Computed values

| Formula | Space group | System | lab value | Method | Remark | Result |
|---|---|---|---|---|---|---|
| AlBN2 (11-20) surface | P3m1 | 4.3 Å thick | - | TPSS | - | electron affinity χ 2.82 eV |
| TaMo | Cmmm | (010) surface, 14.0 Å film | - | LDA | doubtful: it includes the strain energy of another functional's geometry | surface formation energy 2.91 J m⁻² |
| lithium nickel oxide (100) surface | C2/m | 4.7 Å thick | - | LDA | - | magnetization M 0.23 Bohr magnetons per atom |
| ZnSiS3 | - | two-dimensional structure | - | rSCAN | doubtful | workfunction 6.70 eV |
| InGaAl2Sb4 | Cm | - | - | PET-MAD-S 1.6 (machine-learned potential) | - | VRH shear modulus G 25.67 GPa; modulus of elasticity (Hill average) 65.36 GPa; VRH Poisson's ratio 0.273; theoretical Vickers hardness (H_v, empirical model) 3.876 GPa; longitudinal wave speed c_L in a polycrystal 4.093 km/s; polycrystalline transverse sound velocity 2.287 km/s |
| rock-salt BaO | Fm-3m | - | - | RPBE | - | volume per atom 22.6 A^3/atom |
| IrNiSi2 | Pmc21 | - | - | PET-OMat-S (machine-learned potential) | - | volume per atom 13.3 A^3/atom |
| Al2InP2As (11-20) surface | P3m1 | 8.0 Å thick | - | MACE-MPA-0 (machine-learned potential) | - | surface formation energy 0.62 J m⁻² |
| NiPdSi | P31m | - | - | PBEsol | - | near-Fermi-level density of states (DOS, window half-width ≈ 0.4 eV) 0.230 states/eV per atom |
| cobalt chloride | P-3m1 | two-dimensional structure, 1-layer-thick film | - | TPSS | - | magnetization M 1.00 Bohr magnetons per atom |
| Nb3V | Fm-3m | - | - | PET-OMAD-S (machine-learned potential) | - | VRH shear modulus G 17.66 GPa; modulus of elasticity (Hill average) 50.96 GPa; maximum phonon frequency at Γ (simulation cell) 233.9 1/cm; ΔE_mix vs. Im-3m V and Im-3m Nb 46.77 meV atom⁻¹; VRH Poisson's ratio 0.443; longitudinal wave speed c_L in a polycrystal 4.545 km/s |
| TiGeO4 (010) surface | Cmmm | 6.4 Å thick | - | LDA | - | computed E_g 1.63 eV |
| Al2GaN3 (100) surface | Cmc21 | 9.4 Å thick | Al2GaN3 (alloy, P63mc): band gap 4.87 eV (film, optical transmittance and reflectance) | HSE06@PBE | - | computed minimum vertical band gap 3.941 eV |
| GaInS3 | R32 | Ge replacing Ga, doped with 25% germanium | - | PBE | doubtful: the moment doesn't fit the electron count, so bands are partly filled on this k-mesh | total magnetic moment per cell 0.875 μ_B; largest atomic spin magnetic moment 0.124 μ_B |
| Mo2WTa2 | C2/m | - | - | EAM (force field) | - | volume per atom 16.5 A^3/atom |
| TaNbO4 | Cm | - | - | LDA | - | near-Fermi-level density of states (DOS, window half-width ≈ 0.2 eV) 0.557 states/eV per atom |
| MgZnO2 | P4/mmm | - | Mg0.5Zn0.5O (alloy): band gap 4.5 eV (film) | HSE06@PBE | - | computed E_g 3.49 eV |
| Tl3SbS4 | I-43m | - | - | GW (G0W0 from PBE) | - | computed E_g 2.29 eV |
| WMoO6 | P4mm | Ta substituting for W, 1 in 4 | - | PBE | - | cell length a 5.358 Å; c lattice constant 4.057 Å; avg. dopant–NN distance (5 neighbors) 1.948 Å; ΔV_atom/V_atom 0.820 % |
| Hf2PbBaO6 | I4mm | - | - | LDA | - | computed E_g 3.42 eV |
| orthorhombic calcium fluoride (010) surface | - | 7.1 Å thick | CaF2 (fluorite, Fm-3m): surface energy 0.45 J/m² (controlled cleavage) | r2SCAN | - | surface formation energy 0.69 J m⁻² |
| NiPtSi2 | Pmn21 | Co replacing Ni, 1 in every 8 substituted | - | PET-OMat-S (machine-learned potential) | - | substitutional energy -0.19 eV |
| Al2SrSi2 | P-3m1 | neutral native Al interstitial, supercell of 30 atoms | - | r2SCAN | - | maximum atomic displacement in the host lattice 0.141 Å |
| zinc-blende GaSb | F-43m | Si substituting for Sb, 1 in 16 | - | PBE+D3(BJ) | doubtful: it includes the strain energy of another functional's geometry | substitutional energy 0.53 eV |